Computed values

| Compound | Space group | System | Theory | Remark | Result | observed |
|---|---|---|---|---|---|---|
| platinum (Pt) | Fm-3m | neutral interstitial Pt (Pt(i)), 27-atom cell, μi = μi(pure element) | DFT (PBEsol) | doubtful: it includes the strain energy of another functional's geometry | formation energy E_f 7.53 eV | - |
| CoPtSi4(11-20) surface | R-3m | 7.8 Å thick film | r²SCAN+rVV10 | - | density of electronic states g(E) within roughly 0.2 eV on either side of the Fermi level 0.360 states/eV per atom | - |
| Ru4CuAg3 | R-3m | - | DFT (PBEsol) | - | atomic volume 14.3 Å^3/atom | - |
| ordered SnS0.5Se0.5 | Pmn2_1 | - | DFT (PBEsol) | doubtful: it includes the strain energy of another functional's geometry | E_form -0.46 eV/atom | - |
| Hf3SnO8 | Immm | substitutional Bi on the Hf site (Bi(Hf)) (site 1 of 2), sublattice concentration 1/6 | r2SCAN meta-GGA | doubtful | energy of substitution 9.19 eV | - |
| AgCuIn4 | I422 | neutral Ag vacancy, 24-atom cell, from the pure elements | r2SCAN meta-GGA | - | formation energy E_f 0.28 eV | - |
| GeSi2 | Cm | substitutional P on the Si site (P(Si)) (site 5 of 8), 6.25% P substitution | DFT (PBEsol) | - | calculated ε(lowest unoccupied) − ε(highest occupied) 0.000 eV | - |
| Ti4AlSi4Ge3 | C2 | - | PW91 | - | E_form -0.43 eV/atom | - |
| Mg2ZnO3(11-20) surface | P-3m1 | 6.0 Å thick film | r2SCAN meta-GGA | - | γ_surf 2.13 J/m^2 | - |
| ordered Zr0.5Ti0.5N(110) surface | P4/mmm | 8.9 Å thick film | DFT (PBEsol) | - | work function 2.40 eV | - |
| rutile GeO2 | P42/mnm | neutral Ge vacancy, 24-atom cell, O-rich | DFT (PBEsol) | doubtful | formation energy E_f 6.46 eV | - |
| Ir3Te4Se4 | P-1 | P substituting for Se (3-fold site), 1 in 12 | DFT (PBEsol) | - | density of electronic states g(E) within roughly 0.4 eV on either side of the Fermi level 0.359 states/eV per atom | - |
| B19 WIr | - | - | DFT (PBE) | - | unit-cell parameter a 4.476 angstrom; cell length b 2.784 angstrom; unit cell dimension c 4.851 angstrom; theoretical density 20.66 g/cc; mean nearest-neighbour distance 2.735 angstrom; minimum interatomic distance 2.735 angstrom | a = 4.452, b = 2.76, c = 4.811 Å (on the paper's own axes) |
| rock-salt strontium selenide | Fm-3m | substitutional S on the Se site (S(Se)), sublattice concentration 1/16 | DFT (PBE) | doubtful: it includes the strain energy of another functional's geometry | energy of substitution -0.10 eV | - |
| ordered SnS1.25Se0.75 | Pm | - | PBE+D3(BJ)+SOC | doubtful: it includes the strain energy of another functional's geometry | E_form -0.47 eV/atom | - |
| MgZn3O4 | P3m1 | - | DFT (PBEsol) | - | unit-cell parameter a 3.251 angstrom; unit cell dimension c 10.36 angstrom; theoretical density 4.979 g/cc; mean nearest-neighbour distance 1.973 angstrom; mean bond length at the Mg site for 4-fold coordination 1.968 angstrom | - |
| CdInAlO4 | R3m | - | PBE0 | - | calculated max. energy gap near EF 3.092 eV; calculated ε(lowest unoccupied) − ε(highest occupied) 3.092 eV | - |
| Nb2Cr2CN | P21/m | - | DFT (PBEsol) | - | E_form -0.64 eV/atom | - |
| ordered GeS0.25Se0.5Te0.25 | - | 2D sheet | DFT (PBE) | - | E_form -0.16 eV/atom | - |
| KRb2Au3Sb2 | R-3m | neutral Rb vacancy (V(Rb)), 32-atom cell, μi = μi(pure element) | PET-OMat-S (machine-learned potential) | - | formation energy E_f 0.90 eV | - |
| c-sodium thioantimonate(001) surface | - | 14.2 Å thick film | HSE06@PBE | - | electron affinity (EA) 3.79 eV | - |
| Sn2GeSe6 | C2/m | 2D sheet, number of layers: 2 | SCAN | - | calculated bandgap energy 0.52 eV | - |
| Ta2NbVN4 | Cm | neutral V-on-Ta antisite (site 1 of 2), 24-atom cell | DFT (PBE) | - | density of electronic states g(E) within roughly 0.4 eV on either side of the Fermi level 0.137 states/eV per atom | - |
| PtCoO2 | R-3m | Ga substituting for Co, 1 in 7 | DFT (PBE) | - | energy of substitution -1.30 eV | - |